Calculated properties

Crystal & Space group & Case & measured & Functional & Remark & Computed VBM–CBM gap [eV] \\
\hline
Pb5SnS5Se & Pm & - & - & DFT-r2SCAN & - & 0.3 \\
AuCu I & - & - & - & HLE17 & - & 0.0 \\
IrCoNi2Al4 & I4mm & - & - & DFT-HSE06 & - & 0.0 \\
MoSn2S5Se & P3m1 & - & - & HSEsol & - & 0.0 \\
RhGa2 & P4/mmm & on the lattice of CoGa2 & - & DFT-HSE06 & - & 0.0 \\
In2O3 (diindium trioxide) & C2/m & -3% biaxial strain in the (001) plane & unstrained In2O3 (phase not stated): optical gap = 3.7 eV (direct) & DFT-r2SCAN & - & 1.4 \\
NbCrN & P4/nmm & +1.6% biaxial strain in the (100) plane, other dimensions held & - & DFT-HSE06 & - & 0.0 \\
K2Ti4O9 (potassium tetratitanate) & C2/m & -1.2% uniaxial strain along [010] & unstrained K2Ti4O9 (C2/m): band gap = 3.54 eV (optical absorption edge) & DFT-PBEsol & - & 3.2 \\
BaAg2GeSe4 & I-42m & on the lattice of BaAg2SiSe4 & unstrained BaAg2GeSe4 (orthorhombic, I222): band gap = 1.57 eV & M06-SX & - & 1.2 \\
NaGeSb & P63mc & - & - & sX-LDA & doubtful: the gap is so narrow that the bands may be crossed or inverted & 0.1 \\
BaNaBiTe3 & P21/m & - & - & DFT-HSE06 & - & 1.1 \\
ScTa3 & Fm-3m & - & - & BEEF-vdW & - & 0.0 \\
C32H34N2O2S2 & P-1 & at 1.5 GPa & - & SCC-DFTB+LJ (tight binding) & - & 1.1 \\
Y2ScAlO6 & R-3 & - & - & GW (G0W0 from HSE06) & - & 6.8 \\
Ta3Mo5 & R32 & - & - & TM & - & 0.0 \\
ScOBr & Pmmn & - & - & DSH & - & 6.4 \\
Ir4SiGe & Pmn21 & +1.8% shear strain between [100] and [001] & - & DFT-PBEsol & - & 0.0 \\
NbVBr6 & Fm-3m & at 2 GPa & - & DFT-PBEsol & - & 0.0 \\
L12 Pt3Ag & - & +2.25% uniaxial strain along [111] & - & WC & - & 0.0 \\
SrPtO3 & Cmcm & - & - & DFT-HSE06 & - & 2.8 \\
CaPb2Te3 & Immm & +1% uniaxial strain along [010] & - & DFT-r2SCAN & - & 1.4 \\
Ti2SnPtS8 & P2/m & -0.5% biaxial strain in the (001) plane & - & HSE06+D3(BJ) & - & 0.6 \\
TlRbLi2TeSe & Pm & - & - & HSEsol & - & 1.9 \\
K4NiPdS4 & C2/m & - & - & DFT-HSE06 & - & 2.3 \\